Simulation summary

Mn3MgTe4 [P-4m2] | r2SCAN meta-GGA | largest spin moment on one atom: 4.173 μB
ordered Ge0.3Si0.7 [Cm] | Tersoff (force field) | elastic Debye temperature: 486.7 K
Ti2ZrBa3O9 [Cmm2], +0.8% biaxial strain in the (100) plane | GGA-PBEsol | lattice constant a: 5.671 Å | lattice constant b: 17.23 Å | lattice constant c: 4.192 Å | density: 6.022 g/cm³ | mean distance to the nearest neighbour: 2.115 Å | shortest distance from Ba to its first shell of neighbours: 2.796 Å
VSn2 [P6422] | GGA-PBEsol | density of states within about 0.2 eV of the Fermi level: 0.710 states/eV per atom | spin polarisation near the Fermi level: 29.49 % | largest spin moment on one atom: 0.507 μB
Ba2ScNbO6 [P4/mmm] | r2SCAN meta-GGA | lattice constant a: 4.116 Å | lattice constant c: 8.305 Å | density: 6.002 g/cm³ | mean distance to the nearest neighbour: 2.173 Å | shortest distance from Sc to its first shell of neighbours: 2.058 Å | longest distance from Sc to its first shell of neighbours: 2.214 Å
Hf2TaNbN4 [P-6m2] | r2SCAN meta-GGA | volume: 11.0 Å³/atom
brannerite-type zinc metavanadate, -3.6% uniaxial strain along [010], other dimensions held | DFT-LDA (remark: doubtful) | mean electron effective mass: 1.86 m_e
ZrHfSiGeO8 [I-4m2] | HSE06@PBE | calculated smallest direct gap: 6.649 eV
Hf3NbC4 [Pm-3m] | MACE-MPA-0 (machine-learned potential) | formation energy: -0.92 eV/atom
ZrHfSr2O6 [P21/c] | GGA-PBEsol (remark: doubtful) | hole mass (harmonic mean over directions): 4.257 m_e
diniobium pentoxide (Nb2O5) [Cmmm] | PET-MAD-S 1.6 (machine-learned potential) | volume: 13.8 Å³/atom; vs lab value: Nb2O5 (C2/c): volume 11.91 Å³/atom (diffraction)
Ga3InTe2Se2 [P3m1], +2% biaxial strain in the (0001) plane | PBE+D3(BJ) (remark: doubtful: the gap is so narrow that the bands may be crossed or inverted) | calculated band gap: 0.13 eV
MoSnS2Se2 [P3m1] | rev-vdW-DF2 | volume: 21.8 Å³/atom
VZnBaO4 [I4mm] | DFT-LDA | density of states within about 0.2 eV of the Fermi level: 0.399 states/eV per atom
SnInAu2Co [P3m1] | LDA (VWN) | net magnetic moment: 0.28 μB/atom
Zr3Se4Te2 [P3m1] | rVV10 | density of states within about 0.2 eV of the Fermi level: 0.187 states/eV per atom
ordered W0.5Mo0.5Si2 [Cmme], +2% biaxial strain in the (010) plane, other dimensions held | WC | density of states within about 0.4 eV of the Fermi level: 0.125 states/eV per atom
cubic barium metatitanate [Pm-3m], +2.4% biaxial strain in the (001) plane, other dimensions held | rigid-ion Morse (force field) | energy relative to the unstrained cell: 15.19 meV/atom | mean in-plane stress, positive in tension: 7.407 GPa
Ga8Te2Se5S [Pm] | PBE+D3(BJ) | volume: 25.7 Å³/atom
VTaLi2O6 [R-3] | RPBE | calculated band gap: 1.40 eV
PbZnSeTe [P3m1] | GGA-PBE | hole mass (harmonic mean over directions): 0.367 m_e | elastic constant C11: 60.02 GPa | elastic constant C12: 27.47 GPa | elastic constant C13: 18.69 GPa | elastic constant C33: 48.73 GPa
γ-molybdenum monocarbide [P-6m2] | SevenNet-l3i5 (machine-learned potential) | lowest optical phonon at the zone centre (negative if imaginary): 455.9 cm⁻¹
KMoIn2F6 [Fm-3m] | GGA-PBE | formation energy: -2.11 eV/atom
zinc blende gallium mononitride | GGA-PBE | static dielectric constant: 11.0; vs lab value: static permittivity 9.4 (zincblende, 300 K)